Computed values

formula, symmetry, case, functional, remark, result, measured
orthorhombic PtSn4, Ccce, (010) facet, r2SCAN, -, vacuum work function 4.20 eV, "PtSn4 (orthorhombic PtSn4, Ccce): work function = 4.7 eV (film, (010) face, photoemission secondary electron cut-off)"
CuAu-ordered CuGaTe2, -, temperature: 300, r2SCAN, -, "phonon thermal conductivity κ_ph in the direction where it is highest, from the Boltzmann equation with r2SCAN at room temperature 14.54 W/mK; directionally averaged lattice thermal conductivity κ_l at room temperature for a monoisotopic composition (Peierls–Boltzmann equation, r2SCAN) 14.04 W/mK; Γ_4ph/Γ_total of heat-carrying phonons at room temperature (r2SCAN, BTE) 16.6 %; phonon mean free path at 50% cumulative lattice thermal conductivity at room temperature (BTE, r2SCAN) 146.5 nm; aa component of the lattice thermal conductivity tensor at room temperature (BTE with r2SCAN force constants) 14.54 W/mK; lattice contribution to the thermal conductivity along b at room temperature (Boltzmann transport, r2SCAN meta-GGA) 14.54 W/mK", "CuGaTe2 (I-42d): thermal conductivity = 8 W/(m K) (polycrystal, 295 K, laser flash with Dulong-Petit heat capacity)"
orthorhombic La2InSi2, Pbam, -, r²SCAN+rVV10, -, enthalpy of formation -0.78 eV/atom, -
orthorhombic ZnAl2GeN4, Pmn2_1, -, r2SCAN, -, bulk elastic modulus 199 GPa, -
monoclinic K3GdI6, P2_1/c, -, r²SCAN+rVV10, the magnetic order is undecided, largest local moment 7.00 μB; volume magnetization μ_0M 0.19 T; E(lowest non-FM order) − E(FM) 0.0 meV per magnetic atom, -
triclinic ScSeS, P-1, -, r²SCAN+rVV10, -, highest AO figure of merit for longitudinal acoustic waves 3308.35 10⁻¹⁵ s³/kg; maximum Brillouin figure of merit n⁷p²/(ρv) 70606.4 10⁻⁹ m² s/kg; dn_avg/dP 78.36 10⁻³ per GPa; highest photoelastic stress coefficient 227 per TPa, -
Nd2MgGe2, P4/mbm, -, r2SCAN, -, enthalpy of formation -0.87 eV/atom, -
MgTi3N4, Cmmm, -, r2SCAN, -, ρλ 11.1 10⁻¹⁶ Ω m²; ρλ figure of merit along the optimum axis 10.9 10⁻¹⁶ Ω m²; ρ_0λ along the worst transport axis 11.4 10⁻¹⁶ Ω m²; transport spin polarization (negative if minority spins dominate) 0.00 %, -
monoclinic CuIn2Se3I, Cm, -, HSE06, -, calculated band gap 1.25 eV, -
monoclinic TbCuS2, P2_1/c, -, r2SCAN, -, enthalpy of formation -1.62 eV/atom, -
orthorhombic Ca2ZrO4, Pbam, -, "r²SCAN, harmonic", -, "frequency of the lowest-lying optic mode at the Brillouin-zone centre (r²SCAN, imaginary taken as negative) 102 cm^-1; ω_max(Γ) (r2SCAN, no LO-TO splitting) 652 cm^-1; lowest cell-doubling phonon frequency (r2SCAN, negative if imaginary) 69 cm^-1; largest imaginary phonon frequency (r2SCAN, given as negative, 0 if none) 0 cm^-1; r²SCAN maximum phonon frequency ω_max 658 cm^-1; avg. phonon freq. (DFT, r2SCAN) 329 cm^-1", -
tetragonal Ca2HgCdS4, I-42m, (101) facet, r²SCAN+rVV10, -, ionization energy 5.83 eV, -
orthorhombic LaMoO3, Pnma, temperature: 300, r²SCAN+U, -, "relative weight of four-phonon processes in the scattering of heat-conducting phonons at room temperature (r2SCAN+U Boltzmann transport) 8.0 %; phonon mean free path at 50% cumulative lattice thermal conductivity at room temperature (BTE, r2SCAN+U) 46.0 nm", -
monoclinic Bi5Fe2O12, C2/m, -, r²SCAN+U, -, volume magnetization μ_0M 0.00 T; E(lowest non-FM order) − E(FM) -7 meV per magnetic atom, -
BiGa2S4, P4/nnc, -, HSE06, -, calculated smallest direct gap 3.43 eV, -
orthorhombic Mg5In2, Ibam, -, "r²SCAN, from the optical spectrum", -, plasma frequency ω_p of the free electrons 5.26 eV, -
rhombohedral Ca3IrO6, R-3, -, "Meep, on r²SCAN with the gap of HSE06", -, wire grid polarizer contrast ratio at 248 nm 0.4 dB; wire-grid transmittance T at λ = 248 nm 95 %, -
monoclinic Ca3PbTi4O12, Pm, -, HSE06, -, mean atomic volume 11.5 Å³/atom, -
Ba4Mo3O10, I4/mmm, -, r²SCAN+U, without LO-TO splitting, maximum zone-center phonon frequency (no LO-TO splitting) 605 cm^-1, -
TiFe14Al, Cmmm, -, "r²SCAN+DMFT at 600 K with a fixed double counting, paramagnetic, with an assumed rate for phonons", -, DMFT-calculated specific electrical resistance at 600 K 102 micro-ohm cm; DMFT thermopower in the paramagnetic state at 600 K 4 μV/K, -
tetragonal ZrAl2Ge, I4/mmm, -, G0W0@r²SCAN, -, G0W0 quasiparticle lifetime of electrons 2 eV above the Fermi level 10.7 fs; hot-electron inelastic mean free path at 2 eV calculated with G0W0 6.5 nm; hot-electron inelastic mean free path at 5 eV calculated with G0W0 1.5 nm; quasihole lifetime at 2 eV from one-shot GW 11.9 fs; hole IMFP at 2 eV (G0W0) 7.3 nm, -
stannite Cu2ZnSiTe4, I-42m, -, Boltzmann equation in r²SCAN, -, "proportion of κ_L due to wave-like phonon tunnelling at room temperature (Boltzmann equation, r2SCAN) 1.38 %; κ_ph anisotropy (most conductive over least conductive direction) at room temperature in r2SCAN 1.26; lowest directional κ_L at room temperature (r2SCAN) 7.30 W/mK; r2SCAN average phonon linewidth-to-frequency ratio at room temperature 1.0 %; BTE-calculated mean phonon thermal conductivity κ_ph at room temperature using the r²SCAN functional 8.56 W/mK", -
orthorhombic Ba3AlAs3, Cmce, -, r2SCAN, -, "aa component of the lattice thermal conductivity tensor at room temperature (BTE with r2SCAN force constants) 0.98 W/mK; lattice contribution to the thermal conductivity along b at room temperature (Boltzmann transport, r2SCAN meta-GGA) 1.05 W/mK; c-axis lattice thermal conductivity at room temperature from the Boltzmann transport equation with r2SCAN 1.10 W/mK; phonon mean free path at 50% cumulative lattice thermal conductivity at room temperature (BTE, r2SCAN) 31.0 nm; directionally averaged lattice thermal conductivity κ_l at room temperature for a monoisotopic composition (Peierls–Boltzmann equation, r2SCAN) 1.04 W/mK; Γ_4ph/Γ_total of heat-carrying phonons at room temperature (r2SCAN, BTE) 5.5 %", -
tetragonal ZrNi4P2, P4_2/mnm, "(201) facet, ISPIN = 1", r2SCAN, -, vacuum work function 4.47 eV, -
MgB4, Pnma, -, "strained cells' levels (r²SCAN, without spin-orbit coupling)", -, hole deformation potential 1.7 eV, -
hexagonal CaAuP, P6_3/mmc, -, r2SCAN, -, "bandwidth of hyperbolic dispersion 0.00 eV; chroma 5; perceptual lightness L* 74; redness (a*) -1; color coordinate b* 5; total solar absorptance of a smooth, flat surface 59 %", -
pyroxene CaZnGe2O6, -, -, HSE06, -, magnetic moment per atom 0.00 μB per atom, -
monoclinic Cd3Te2S, Cc, -, HSE06+D3, -, calculated band gap 1.64 eV, -
Mn4Co5Ga, P4/mmm, -, "r²SCAN, for the best-conducting or the mean polarisation", above a zero of ε1 at 1.55 eV that is too damped to count, lowest plasmon energy for the most conductive or the average polarisation 15.82 eV, -
diamond-cubic Ge, Fd-3m, -, HSE06, -, magnetic moment per atom 0.00 μB per atom, -
monoclinic Ca2WO5, P2_1/c, -, r²SCAN+rVV10, -, mean atomic volume 12.7 Å³/atom, -
trigonal BaZnO2, P3_121, -, r2SCAN, without LO-TO splitting, maximum zone-center phonon frequency (no LO-TO splitting) 628 cm^-1, -